PBE+D3(BJ) predicts that rhombohedral HgPbS2 [R3m, no. 160] (remark: doubtful) has a static relative permittivity of 83.
DFT (PBEsol) gives monoclinic PbGeBr4 [C2/m, no. 12] (in the PbGeCl4 lattice) a calculated VBM–CBM gap of 2.0 eV.
MACE-MPA-0 (machine-learned potential) gives tetragonal Pb2SbTaO6 [P4/mmm, no. 123] a V/N of 15 Å^3/atom.
DFT (PBE) predicts that monoclinic Sc2Ge2O7 [C2/c, no. 15] has a ρ_calc of 4.084 g/cc, a mean nearest-neighbour (NN) spacing of 1.825 Å, a lattice constant a of 6.614 Å, a lattice constant b of 8.804 Å, a lattice parameter c of 9.943 Å and a cell angle beta (conventional cell) of 102.8 deg.
DFT (PBEsol) predicts that hexagonal ordered CoPtSi0.5Ge0.5 [P-6m2, no. 187] has a formation energy of -0.3 eV per atom.
DFT (PBEsol) gives monoclinic WNiO4 [P2/c, no. 13] (uniaxially strained by +3% along [100], zero transverse strain) (remark: not the ground state) a lowest Γ-point phonon frequency excluding acoustic modes (imaginary reported as negative) of 93.02 cm⁻¹.
DFT (PBEsol) gives orthorhombic ordered Ga0.5Al0.5As0.5Sb0.5 [Pmm2, no. 25] a Debye temperature (elastic) of 302.2 K.
PET-OMAD-S+D3(BJ) (machine-learned potential) predicts that ZrTiN2Br2 [Pmm2] has a compression modulus of 51 GPa.
PET-MAD-S 1.6 (machine-learned potential) gives tetragonal ordered Hf0.75Zr0.25O2 [P-42m, no. 111] (uniaxial strain ε = -1% along [001]) a V/N of 11 Å^3/atom.
rev-vdW-DF2 predicts that trigonal ordered NbS0.25Se1.75 [P3m1, no. 156] (under biaxial strain of -1% in the (0001) plane) (remark: doubtful) has a mean density of states in a window of roughly ±0.4 eV centred on EF of 0.689 states/eV per atom.
PET-MAD-S 1.6 (machine-learned potential) predicts that hexagonal TiNb3N4 [P-6m2, no. 187] (under biaxial strain of -3% in the (0001) plane) has an energy difference ΔE with respect to the unstrained lattice of 36.60 meV per atom and a ⟨σ∥⟩ (tension positive) of -19.32 GPa.
SevenNet-0 (machine-learned potential) predicts that trigonal NbAl4C4 [P-3m1, no. 164] (remark: without LO-TO splitting) has a maximum zone-center phonon frequency (no LO-TO splitting) of 821 cm⁻¹.
DFT (PBEsol) predicts that rhombohedral BiBPAs [R3m, no. 160] has a density of states at the Fermi energy of 0.360 states/eV per atom.
rev-vdW-DF2 gives trigonal Al5Cu2Ag5 [P3m1, no. 156] a V/N of 16 Å^3/atom.
DFT (PBE) predicts that Re2CoSi [F-43m] (remark: without LO-TO splitting) has a maximum zone-center phonon frequency (no LO-TO splitting) of 252 cm⁻¹.
GFN1-xTB (tight binding) predicts that monoclinic InB4P5 [Cm, no. 8] has a V/N of 14 Å^3/atom.
hybrid DFT (HSE06) predicts that orthorhombic Pb2MgS2Se [Imm2, no. 44] (under biaxial strain of +1% in the (100) plane) has a calculated VBM–CBM gap of 1.2 eV.
DFT (r2SCAN) gives rhombohedral AuNaBr2 [R-3m, no. 166] a ρ_calc of 6.260 g/cc, a mean nearest-neighbour (NN) spacing of 2.916 Å, a lattice constant a of 4.239 Å, a lattice parameter c of 19.42 Å and a ⟨d⟩ from the Na site to its 6 NNs of 2.971 Å.
DFT (PBEsol) gives tetragonal AlMn2ScAs [I4mm, no. 107] (magnetic moments reversed on every other (001) plane) a magnetization M of 0.0 μ_B/atom.
DFT (PBEsol) gives LaNiIn2 [Cmmm] a lattice constant a of 4.506 Å, a lattice constant b of 18.64 Å, a lattice parameter c of 4.393 Å, a ρ_calc of 7.692 g/cc and a mean nearest-neighbour (NN) spacing of 2.744 Å.
MACE-MPA-0 (machine-learned potential) gives orthorhombic NiCo11Mo2Ta2 [Amm2, no. 38] (under biaxial strain of -0.75% in the (001) plane) a V/N of 12 Å^3/atom.
PET-MAD-S 1.6 (machine-learned potential) gives Ni4Bi3Sb [P-6m2] (+3% uniaxial strain along [1-100]) a V/N of 19 Å^3/atom.
DFT (PBEsol) predicts that tetragonal AlMnLa2O6 [P4/mmm, no. 123] (pressurized to 2.5 GPa) (remark: doubtful) has a mean density of states in a window of roughly ±0.2 eV centred on EF of 0.208 states/eV per atom, a spin polarization near EF of -47.75 % and a largest local magnetic moment (spin contribution) of 3.115 μ_B.
DFT (r2SCAN) gives 2H-SiC [P63mc] (-0.75% biaxial strain in the (0001) plane) a V/N of 10 Å^3/atom. When unstrained SiC (P63mc) is measured, the volume is 10.34 Å³/atom (diffraction).